Computed values

Calculations on CrHf3Se6 [R-3] with DFT (r2SCAN) yield an EFG V_zz (Cr) of -0.26 ×10²¹ V/m², a quadrupole asymmetry parameter for chromium of 0.00, a magnitude of e²qQ/h at the Cr site of 0.939 MHz, a maximum chromium nuclear quadrupole resonance (NQR) frequency of 0.469 MHz, an EFG V_zz (Se) of 5.03 ×10²¹ V/m² and a quadrupole asymmetry parameter for selenium of 0.71.
With r2SCAN+rVV10, we obtain for PbSn3Cl8 [Pm-3m] an EFG V_zz (Pb) of 0.00 ×10²¹ V/m², an EFG V_zz (Sn) of -0.13 ×10²¹ V/m², a quadrupole asymmetry parameter for tin of 0.03, an EFG V_zz (Cl) of -0.69 ×10²¹ V/m², a quadrupole asymmetry parameter for chlorine of 0.00 and a magnitude of e²qQ/h at the Cl site of 1.36 MHz.
Calculations on EuPd2As2 [I4/mmm] with DFT (r2SCAN) yield an EFG V_zz (Eu) of -2.25 ×10²¹ V/m², a quadrupole asymmetry parameter for europium of 0.10, a magnitude of e²qQ/h at the Eu site of 49.0 MHz, a maximum europium nuclear quadrupole resonance (NQR) frequency of 14.7 MHz, an EFG V_zz (As) of 14.0 ×10²¹ V/m² and a quadrupole asymmetry parameter for arsenic of 0.00.
With r2SCAN+rVV10, we obtain for K2MnTiS4 [Fddd] an EFG V_zz (K) of 1.27 ×10²¹ V/m², a quadrupole asymmetry parameter for potassium of 0.29, a magnitude of e²qQ/h at the K site of 1.85 MHz, a maximum potassium nuclear quadrupole resonance (NQR) frequency of 0.938 MHz, an EFG V_zz (Mn) of -3.96 ×10²¹ V/m² and a quadrupole asymmetry parameter for manganese of 0.44.
With DFT (r2SCAN), we obtain for SrTiTeO6 [P312] an EFG V_zz (Sr) of -3.45 ×10²¹ V/m², a quadrupole asymmetry parameter for strontium of 0.00, a magnitude of e²qQ/h at the Sr site of 25.5 MHz, a maximum strontium nuclear quadrupole resonance (NQR) frequency of 4.24 MHz, an EFG V_zz (Ti) of 1.66 ×10²¹ V/m² and a quadrupole asymmetry parameter for titanium of 0.00.
Calculations on Ba2MgFe2B2P4O18 [P-1] with r2SCAN+U yield an EFG V_zz (Ba) of -6.96 ×10²¹ V/m², a quadrupole asymmetry parameter for barium of 0.86, a magnitude of e²qQ/h at the Ba site of 39.7 MHz, a maximum barium nuclear quadrupole resonance (NQR) frequency of 22.2 MHz, an EFG V_zz (Mg) of 5.74 ×10²¹ V/m² and a quadrupole asymmetry parameter for magnesium of 0.60.
Calculations on orthorhombic CsCaI3 [Pnma] with r2SCAN+rVV10 yield an EFG V_zz (Cs) of 2.40 ×10²¹ V/m², a quadrupole asymmetry parameter for cesium of 0.32, a magnitude of e²qQ/h at the Cs site of 0.199 MHz, a maximum cesium nuclear quadrupole resonance (NQR) frequency of 0.042 MHz, an EFG V_zz (Ca) of -0.22 ×10²¹ V/m² and a quadrupole asymmetry parameter for calcium of 0.71.
Calculations on CsK2IrO4 [I4/mmm] with DFT (r2SCAN) yield an EFG V_zz (Cs) of 13.7 ×10²¹ V/m², a quadrupole asymmetry parameter for cesium of 0.00, a magnitude of e²qQ/h at the Cs site of 1.13 MHz, a maximum cesium nuclear quadrupole resonance (NQR) frequency of 0.243 MHz, an EFG V_zz (K) of 0.74 ×10²¹ V/m² and a quadrupole asymmetry parameter for potassium of 0.00.
Calculations on V2O5 [Fdd2] with DFT (r2SCAN) yield an EFG V_zz (V) of -2.70 ×10²¹ V/m², a quadrupole asymmetry parameter for vanadium of 0.35, a magnitude of e²qQ/h at the V site of 3.40 MHz and a maximum vanadium nuclear quadrupole resonance (NQR) frequency of 0.718 MHz. Measurements on V2O5 (Pmmn) find a field gradient asymmetry of 0.04 (for V, by nuclear magnetic resonance, on a single crystal) and a quadrupole coupling of 0.805 MHz (for V, for ⁵¹V, by nuclear magnetic resonance, on a single crystal).
With r2SCAN+rVV10, we obtain for La3SbN [P4/mbm] an EFG V_zz (Sb) of 3.77 ×10²¹ V/m², a quadrupole asymmetry parameter for antimony of 0.38, a magnitude of e²qQ/h at the Sb site of 49.5 MHz, a maximum antimony nuclear quadrupole resonance (NQR) frequency of 14.5 MHz, an EFG V_zz (N) of 0.09 ×10²¹ V/m² and a quadrupole asymmetry parameter for nitrogen of 0.00.
With r2SCAN+U, we obtain for MgVSi2O6 [C2/c] an EFG V_zz (Mg) of -2.50 ×10²¹ V/m², a quadrupole asymmetry parameter for magnesium of 0.08, a magnitude of e²qQ/h at the Mg site of 12.1 MHz, a maximum magnesium nuclear quadrupole resonance (NQR) frequency of 3.61 MHz, an EFG V_zz (V) of 0.73 ×10²¹ V/m² and a quadrupole asymmetry parameter for vanadium of 0.07.
Calculations on CsZnGaBr4 [P21/m] with r2SCAN+rVV10 yield an EFG V_zz (Cs) of 1.99 ×10²¹ V/m², a quadrupole asymmetry parameter for cesium of 0.03, a magnitude of e²qQ/h at the Cs site of 0.165 MHz, a maximum cesium nuclear quadrupole resonance (NQR) frequency of 0.035 MHz, an EFG V_zz (Zn) of -1.60 ×10²¹ V/m² and a quadrupole asymmetry parameter for zinc of 0.62.
Calculations on C8H13ClN4O3 [C2] with r2SCAN+rVV10 yield an EFG V_zz (Cl) of 4.29 ×10²¹ V/m², a quadrupole asymmetry parameter for chlorine of 0.75, a magnitude of e²qQ/h at the Cl site of 8.48 MHz and a maximum chlorine nuclear quadrupole resonance (NQR) frequency of 4.62 MHz.
Calculations on Li5TaO5 [C2/m] with DFT (r2SCAN) yield an EFG V_zz (Ta) of 17.6 ×10²¹ V/m², a quadrupole asymmetry parameter for tantalum of 0.23, a magnitude of e²qQ/h at the Ta site of 1348 MHz and a maximum tantalum nuclear quadrupole resonance (NQR) frequency of 287 MHz.
With r2SCAN+rVV10, we obtain for AgBi6S9 [C2/m] an EFG V_zz (Ag) of -11.0 ×10²¹ V/m² and a quadrupole asymmetry parameter for silver of 0.35.
With DFT (r2SCAN), we obtain for SrIn4 [C2/m] an EFG V_zz (Sr) of 1.12 ×10²¹ V/m², a quadrupole asymmetry parameter for strontium of 0.71, a magnitude of e²qQ/h at the Sr site of 8.25 MHz and a maximum strontium nuclear quadrupole resonance (NQR) frequency of 1.32 MHz.
Calculations on RhPd6Au [P4/mmm] with DFT (r2SCAN) yield an EFG V_zz (Rh) of -1.49 ×10²¹ V/m² and a quadrupole asymmetry parameter for rhodium of 0.00.
Calculations on RbHg2AuCl8 [P-1] with r2SCAN+rVV10 yield an EFG V_zz (Rb) of -6.35 ×10²¹ V/m², a quadrupole asymmetry parameter for rubidium of 0.37, a magnitude of e²qQ/h at the Rb site of 20.5 MHz and a maximum rubidium nuclear quadrupole resonance (NQR) frequency of 10.5 MHz.
With DFT (r2SCAN), we obtain for CaCu2In [Pnma] an EFG V_zz (Ca) of -1.09 ×10²¹ V/m², a quadrupole asymmetry parameter for calcium of 0.31, a magnitude of e²qQ/h at the Ca site of 1.08 MHz, a maximum calcium nuclear quadrupole resonance (NQR) frequency of 0.229 MHz, an EFG V_zz (Cu) of 4.54 ×10²¹ V/m² and a quadrupole asymmetry parameter for copper of 0.78.
With DFT (r2SCAN), we obtain for Mg8PtZn2 [C2/m] an EFG V_zz (Zn) of 2.06 ×10²¹ V/m², a quadrupole asymmetry parameter for zinc of 0.64, a magnitude of e²qQ/h at the Zn site of 6.06 MHz and a maximum zinc nuclear quadrupole resonance (NQR) frequency of 1.70 MHz.
With r2SCAN+rVV10, we obtain for KNa2GaI4 [P2/m] an EFG V_zz (K) of -0.30 ×10²¹ V/m², a quadrupole asymmetry parameter for potassium of 0.60, a magnitude of e²qQ/h at the K site of 0.443 MHz, a maximum potassium nuclear quadrupole resonance (NQR) frequency of 0.234 MHz, an EFG V_zz (Ga) of -0.30 ×10²¹ V/m² and a quadrupole asymmetry parameter for gallium of 0.52.
With DFT (r2SCAN), we obtain for Sr3Bi9Ta7SiO36 [P1] an EFG V_zz (Si) of -4.67 ×10²¹ V/m² and a quadrupole asymmetry parameter for silicon of 0.21.
With r2SCAN+U, we obtain for LiAlVF6 [P-31c] an EFG V_zz (Li) of 0.031 ×10²¹ V/m², a quadrupole asymmetry parameter for lithium of 0.00, a magnitude of e²qQ/h at the Li site of 0.030 MHz, a maximum lithium nuclear quadrupole resonance (NQR) frequency of 0.015 MHz, an EFG V_zz (Al) of 0.40 ×10²¹ V/m² and a quadrupole asymmetry parameter for aluminum of 0.00.
Calculations on ScNi2Si3 [I4/mmm] with DFT (r2SCAN) yield an EFG V_zz (Sc) of 0.86 ×10²¹ V/m², a quadrupole asymmetry parameter for scandium of 0.00, a magnitude of e²qQ/h at the Sc site of 4.56 MHz and a maximum scandium nuclear quadrupole resonance (NQR) frequency of 0.977 MHz.
Calculations on Hg(SeH)Br [Cm] with r2SCAN+rVV10 yield an EFG V_zz (H) of 1.37 ×10²¹ V/m², a quadrupole asymmetry parameter for hydrogen of 0.03, a magnitude of e²qQ/h at the H site of 0.095 MHz, a maximum hydrogen nuclear quadrupole resonance (NQR) frequency of 0.072 MHz, an EFG V_zz (Se) of -17.5 ×10²¹ V/m² and a quadrupole asymmetry parameter for selenium of 0.95.
With DFT (r2SCAN), we obtain for La2Mg2Ag9In [C222] an EFG V_zz (La) of -3.23 ×10²¹ V/m², a quadrupole asymmetry parameter for lanthanum of 0.08, a magnitude of e²qQ/h at the La site of 16.1 MHz, a maximum lanthanum nuclear quadrupole resonance (NQR) frequency of 3.44 MHz, an EFG V_zz (In) of -2.69 ×10²¹ V/m² and a quadrupole asymmetry parameter for indium of 0.55.
With DFT (r2SCAN), we obtain for LaInGe [P3m1] an EFG V_zz (La) of 6.37 ×10²¹ V/m², a quadrupole asymmetry parameter for lanthanum of 0.00, a magnitude of e²qQ/h at the La site of 31.7 MHz, a maximum lanthanum nuclear quadrupole resonance (NQR) frequency of 6.80 MHz, an EFG V_zz (In) of -7.24 ×10²¹ V/m² and a quadrupole asymmetry parameter for indium of 0.00.
Calculations on VRhPtZn [P4mm] with DFT (r2SCAN) yield an EFG V_zz (Zn) of -0.98 ×10²¹ V/m², a quadrupole asymmetry parameter for zinc of 0.00, a magnitude of e²qQ/h at the Zn site of 2.88 MHz and a maximum zinc nuclear quadrupole resonance (NQR) frequency of 0.864 MHz.
Calculations on PbFe3(P2O7)2 [P21/c] with r2SCAN+U yield an EFG V_zz (Pb) of -8.39 ×10²¹ V/m² and a quadrupole asymmetry parameter for lead of 0.84.
Calculations on TaNi15Ge4 [P4/mmm] with DFT (r2SCAN) yield an EFG V_zz (Ta) of 5.02 ×10²¹ V/m², a quadrupole asymmetry parameter for tantalum of 0.00, a magnitude of e²qQ/h at the Ta site of 385 MHz and a maximum tantalum nuclear quadrupole resonance (NQR) frequency of 82.5 MHz.
With r2SCAN+rVV10, we obtain for AgBiTe2 [R-3m] an EFG V_zz (Te) of 1.57 ×10²¹ V/m² and a quadrupole asymmetry parameter for tellurium of 0.00.
With r2SCAN+rVV10, we obtain for Pb2SbAt [R-3m] an EFG V_zz (Pb) of 8.81 ×10²¹ V/m², a quadrupole asymmetry parameter for lead of 0.00, an EFG V_zz (Sb) of -5.37 ×10²¹ V/m², a quadrupole asymmetry parameter for antimony of 0.00, a magnitude of e²qQ/h at the Sb site of 70.5 MHz and a maximum antimony nuclear quadrupole resonance (NQR) frequency of 21.2 MHz.